- orthorhombic Hf2O6PbSr (Amm2), at the lattice parameters of BaSrHf2O6: DFT-r2SCAN computed band gap 4.0 eV
- orthorhombic tungsten diphosphide (Cmc21): PET-OMAD-S (machine-learned potential) mean atomic volume 15 Å³/atom; vs lab value: volume = 14.64 Å³/atom (diffraction)
- VO2 (Pnma): DFT-PBEsol ΔHf -2.4 eV atom⁻¹; vs lab value: VO2 (P21/c): formation enthalpy = -713.8 kJ/mol (298 K, Kubaschewski thermochemical tables)
- orthorhombic cobalt monosilicide (Pmmn): DFT-PBE average DOS within approximately ±0.2 eV of the Fermi level 0.709 states/eV per atom, average Fermi velocity 2.598 10⁵ m/s, spin polarisation near the Fermi level 13.04 %, highest spin moment of any atom 0.332 Bohr magnetons
- trigonal C4MoSi2W (P3m1), ordering with P3m1 symmetry, 10% of pairs unlike: DFT-PBEsol average DOS within approximately ±0.4 eV of the Fermi level 0.375 states/eV per atom, relative energy taking the P3m1 atomic ordering with 20% unlike-species pairs as zero 15.30 meV/atom
- InAlTe3 (P63/mmc): revPBE+D3(BJ) mean atomic volume 30 Å³/atom
- orthorhombic GeHfO8Si2 (Pmmm), under 20 GPa: revTPSS computed smallest direct gap 2.014 eV
- 4H-zinc sulfide (P63mc), P63mc symmetry prior to optimization: DFT-PBEsol energy relative to the R3m (form 1) phase -0.34 meV/atom
- titanium nitride: vdW-DF-C09 (remark: without LO-TO splitting) highest Γ-point phonon frequency 542 cm⁻¹
- hexagonal GaInSe2 (P-6m2): PBE+D3(BJ) ΔHf -0.5 eV atom⁻¹
- aluminum nitride, at the lattice parameters of GaN: r2SCAN+D4 lowest optical-branch frequency at the BZ center (negative for an imaginary mode) 246.4 cm⁻¹, direction-averaged optical dielectric constant 4.346, mean long-wavelength refractive index 2.085, signed birefringence (nε − nω) 0.053; vs lab value: unstrained AlN (P63mc): electronic permittivity = 4.6, refractive index = 2.15 (infrared)
- Fe6PdPt (P4/mmm): DFT-PBE computed band gap 0.0 eV
- orthorhombic Al5As3P2 (Imm2): DFT-r2SCAN ρ 3.201 g/cm^3, mean nearest-neighbour distance 2.399 Å, lattice constant a 3.957 Å, b 19.77 Å, c-axis lattice parameter 5.591 Å, average distance from the Al site to its 4 nearest neighbors 2.422 Å
- ferroelectric orthorhombic zirconia, under uniaxial strain of -3% in the [010] direction: HSE06@PBE computed smallest direct gap 5.884 eV; vs lab value: unstrained ZrO2 (monoclinic, P21/c): smallest direct gap = 5.3 eV (electron energy loss spectroscopy)
- tetragonal Ge2NaO6Y (P4/mmm): HSE06@PBE computed band gap 2.8 eV
- TmSmNi17 (R3m): DFT-PBE mean atomic volume 12 Å³/atom